Computed values

chalcopyrite CuInSe2 was studied in vdW-DF3-opt2, where its elastic stiffness constant C33 equals 74.4 GPa, its elastic stiffness constant C44 equals 29.4 GPa and its elastic stiffness constant C66 equals 29.4 GPa.

ordered In0.5Al0.5P (I-42d) was studied in revPBE+D3, where its lattice constant a equals 5.644 Å and its c equals 11.231 Å.

When LiNb3O8 (P21/c) is measured, the volume is 11.40 Å³/atom (diffraction). Within r2SCAN0, LiNb3O8 (P21/c) is found to have a volume of 11.2 Å^3/atom.

Ba3Gd2P4S16 (Pbcn) was studied in r2SCAN+D4 (remark: in its own antiferromagnetic order), where its net spin moment equals 0.00 Bohr magnetons per atom.

In experiments on Mn2VAl (Fm-3m), the ordered moment is 1.5 μB (L21, for Mn, 298 K, neutron powder diffraction) and the ordered moment is 0.9 μB (for V, by neutron diffraction). L21 Mn2VAl was studied in BEEF-vdW, where its spin moment per Mn atom equals 1.48 μ_B and its spin moment per V atom equals 0.87 μ_B.

Experimentally, LiF (Fm-3m) has a static permittivity of 9.27 (293 K, at 1 MHz). Within r2SCAN+rVV10, LiF (Fm-3m) is found to have an εs of 8.1.

Experimentally, In (I4/mmm) has a bulk modulus of 41.1 GPa (300 K). In (I4/mmm) was studied in rev-vdW-DF2, where its K0 equals 38 GPa.

In the lab, K2SO4 (Pnma) shows a volume of 15.50 Å³/atom (diffraction). K2SO4 (Pnma) was studied in MS2, where its volume equals 15.5 Å^3/atom.

Sr2CuO2Br2 (I4/mmm) (based on the r²SCAN-rVV10 crystal structure) was studied in r2SCAN+rVV10 with independent particles and r2SCAN+rVV10's gap (remark: at long wavelengths), where its refractive index equals 2.36 and its refractive index anisotropy (Δn) equals 0.500.

Measurements on Na2O2 (P-62m) find a formation enthalpy of -513.2 kJ/mol (hexagonal, 298 K). Within optB86b-vdW, Na2O2 (P-62m) is found to have a ΔEf of -1.21 eV atom⁻¹.

perovskite RbCoF3 was studied in HSE06+D3 (remark: in its own antiferromagnetic order), where its net spin moment equals 0.00 Bohr magnetons per atom.

Measurements on Cr3Si (Pm-3n) find a shear modulus of 137 GPa, a Young's modulus of 342 GPa (single crystal, Voigt-Reuss mean of ultrasonic elastic constants), a Poisson's ratio of 0.286, a C11 of 415.5 GPa (single crystal, ultrasonic wave speeds) and a C12 of 98.7 GPa. Within r2SCAN+D4, A15 Cr3Si is found to have a shear modulus of a randomly oriented polycrystal of 166 GPa, an E (polycrystalline average) of 372 GPa, an effective isotropic Poisson ratio of 0.116, an elastic stiffness constant C11 of 411 GPa, an elastic stiffness constant C12 of 36.6 GPa and an elastic stiffness constant C13 of 36.6 GPa.

In experiments on Bi4Si3O12 (I-43d), the refractive index is 2.05 (at 589 nm). Within HSE06+D3, Bi4Si3O12 (I-43d) (remark: of the electrons alone, at long wavelengths) is found to have a refractive index of 1.95 and a refractive index anisotropy (Δn) of 0.000.

When Mn5Si3 (P63/mcm) is measured, a = 6.91, c = 4.81 Å (hexagonal D8_8, 300 K). Within BEEF-vdW, hexagonal Mn5Si3 (P63/mcm) is found to have a lattice constant a of 6.925 Å and a c of 4.810 Å.

Experimentally, CaTe (Fm-3m) has a volume of 31.93 Å³/atom (diffraction). Within MS2, rock-salt CaTe (Fm-3m) is found to have a volume of 32.4 Å^3/atom.

Within HSEsol, Bi2O2Se (I4/mmm) is found to have a theoretical band gap of 1.15 eV.